Benchmark for C18H10I2N2O4 (P21/c)

Volume
- calculated, HSE06+D3(BJ): 11.15 Å³/atom
- calculated, rVV10: 11.25 Å³/atom
- calculated, PET-OMat-S+D3(BJ) (machine-learned potential): 11.37 Å³/atom
- measured: 12.44 Å³/atom (293 K, diffraction)